Formula & Space group & System & Functional & Remark & Result & lab value \\
\hline
CrMo$_2$W$_3$N$_6$ & C2/m, #12 & (001)-plane biaxial strain: -1.2% & DFT (PBE) & - & D(E) averaged from about 0.4 eV below to about 0.4 eV above E$_F$ 0.468 states/eV per atom; near-E$_F$ spin polarization 12.38 %; largest atomic spin magnetic moment 1.847 μB; strain energy per atom 6.759 meV/atom; average in-plane stress (tensile positive) -8.635 GPa & - \\
Be2BiBr & P3m1 & - & DFT (LDA) & - & E$_{form}$ 0.3 eV/atom & - \\
MoNb$_2$S$_5$Se & - & sheet & DFT (PBE) & doubtful & valence band maximum below the vacuum level 5.9 eV & - \\
Al$_2$YTiO$_6$ & R32, #155 & - & DFT (PBEsol) & - & D(E) averaged from about 0.2 eV below to about 0.2 eV above E$_F$ 0.282 states/eV per atom; near-E$_F$ spin polarization 100 %; largest atomic spin magnetic moment 0.917 μB & - \\
GaB$_3$N$_2$As$_2$ & P3m1, #156 & - & DFT (PBEsol) & - & E$_{form}$ 0.0 eV/atom & - \\
In$_2$Ru$_3$Mn$_3$C$_2$ & P4mm, #99 & +2.4% shear, axes [001] and [110] & DFT (PBEsol) & - & magnetic moment per atom 0.7 μB/atom & - \\
Si$_6$C$_5$Ge & P31m, #157 & - & DFT (PBE) & - & calculated band gap E$_g$ 1.5 eV & - \\
CuAuCo & P3m1, #156 & pressure: 5 GPa & DFT (PBEsol) & - & magnetic moment per atom 0.0 μB/atom & - \\
KRbY2Cd2As4 & Cm & +3% biaxial strain in the (001) plane & DFT (PBE) & - & directionally averaged hole effective mass (harmonic mean) 0.349 m_0 & - \\
Zr3TiSe8 & Pmm2 & - & DFT (PBEsol) & doubtful: the gap is so narrow that the bands may be inverted & effective mass of electrons 1.16 m_0 & - \\
BiTaO4 & I-4m2 & at 5 GPa & TPSS & - & atomic volume 16 A^3/atom & BiTaO4 (Pnna) at ambient pressure: volume = 13.72 Å³/atom (diffraction) \\
InSbSeTe$_2$ & - & sheet, biaxially strained in plane by +0.5% & DFT (LDA) & - & calculated minimum direct band gap 0.622 eV & - \\
FeLa$_2$LiO$_6$ & R$\bar{3}$, #148 & - & DFT (r2SCAN) & - & directionally averaged hole effective mass (harmonic mean) 1.395 m_0; largest atomic spin magnetic moment 2.544 μB & - \\
NiKS$_6$I & P312, #149 & - & DFT (PBEsol) & - & D(E) averaged from about 0.2 eV below to about 0.2 eV above E$_F$ 0.598 states/eV per atom & - \\
Ni$_2$LaGe$_2$ & I4/mmm, #139 & - & DFT (PBEsol) & - & D(E) averaged from about 0.2 eV below to about 0.2 eV above E$_F$ 0.795 states/eV per atom & - \\
Ge$_5$Si$_3$ & P3m1, #156 & uniaxially strained by +1% along [11$\bar{2}$0] & PW91 & - & atomic volume 23 A^3/atom & - \\
KLi4NbO5 & P-1 & - & PET-OMAD-S+D3(BJ) (machine-learned potential) & - & atomic volume 10 A^3/atom & - \\
wurtzite AlN & P63mc & - & RPBE+D3 & - & G$_H$ 121.6 GPa; polycrystalline Young's modulus (Hill) 302.7 GPa; second-order elastic constant C$_{11}$ 378.4 GPa; second-order elastic constant C$_{12}$ 132.1 GPa; second-order elastic constant C$_{13}$ 98.27 GPa & shear modulus = 126 GPa (ceramic, hot-pressed), Young's modulus = 320 GPa (295 K, ultrasonic pulse-echo overlap), C11 = 410 GPa (wurtzite, 300 K), C12 = 148.5 GPa (single crystal, ultrasonic pulse-echo), C13 = 98.9 GPa (single crystal, 300 K) \\
GaSr$_6$N$_5$ & P6$_3$/mcm, #193 & under biaxial strain of +3% in the (0001) plane, other dimensions fixed & DFT (PBEsol) & - & directionally averaged hole effective mass (harmonic mean) 2.480 m_0; strain energy per atom 18.32 meV/atom; average in-plane stress (tensile positive) 4.588 GPa & - \\
Cs2LiLaI6 & Fm-3m & - & MACE-MPA-0+D3(BJ) (machine-learned potential) & without LO-TO splitting & top zone-centre optical mode 213 cm-1 & - \\
Ti2SiGeO8 & Imm2 & - & rigid-ion Morse (force field) & - & lowest optical phonon frequency at Γ (imaginary shown as negative) 166.9 cm-1 & - \\
hexagonal FeGe & P6/mmm, #191 & - & SevenNet-l3i5 (machine-learned potential) & - & atomic volume 14 A^3/atom & FeGe (P213): volume = 12.89 Å³/atom (diffraction) \\
InGaAl2Se6 & R3 & - & DFT (PBEsol) & - & E$_{form}$ -0.6 eV/atom & - \\
Ni$_2$CoFe & Pmm2, #25 & - & DFT (PBEsol) & - & magnetic moment per atom 1.4 μB/atom & - \\